Computed values

r2SCAN+U run on Tc₃Cu₂Sr₃O₁₀ [P-1, triclinic] finished: average volume per atom = 12 Å^3/atom
r2SCAN run on HfSi₆ [Cmcm, orthorhombic] finished: average volume per atom = 19 Å^3/atom
r2SCAN run on AgAlTe2 [Pmc21] finished: average volume per atom = 31 Å^3/atom; vs experiment: AgAlTe2 (I-42d): volume 29.31 Å³/atom (diffraction)
r2SCAN run on Al₃Si [P2₁/m, monoclinic], spin polarisation off finished: average volume per atom = 18 Å^3/atom
r2SCAN run on MnCo2Ir [P4/mmm] finished: average volume per atom = 13 Å^3/atom
r2SCAN+rVV10 run on Y2C3Sb [Cm] finished: average volume per atom = 18 Å^3/atom
r2SCAN run on Sc5MgSi [C2/m] finished: average volume per atom = 23 Å^3/atom
r2SCAN+D4 run on As₂PoSe₂ [R-3m, rhombohedral] finished: average volume per atom = 26 Å^3/atom
r2SCAN run on monoclinic wolframite scandium niobate finished: average volume per atom = 12 Å^3/atom
r2SCAN run on BiFe2SbO6 [Cmc21] finished: average volume per atom = 14 Å^3/atom
r2SCAN run on Zr6Pb3C2O [P63/mcm] finished: average volume per atom = 18 Å^3/atom
r2SCAN run on Al₃Fe₄ [I4/mmm, tetragonal] finished: average volume per atom = 13 Å^3/atom
r2SCAN+rVV10 run on La₂GeTe₄ [P2₁/m, monoclinic] finished: average volume per atom = 33 Å^3/atom
r2SCAN run on Ir₂LiB [P4/mmm, tetragonal] finished: average volume per atom = 12 Å^3/atom
r2SCAN run on Bi₂Ba₄Te [I-42d, tetragonal] finished: average volume per atom = 43 Å^3/atom
r2SCAN+rVV10 run on Ta₃Te₅ [P2₁/m, monoclinic], spin polarisation off finished: average volume per atom = 27 Å^3/atom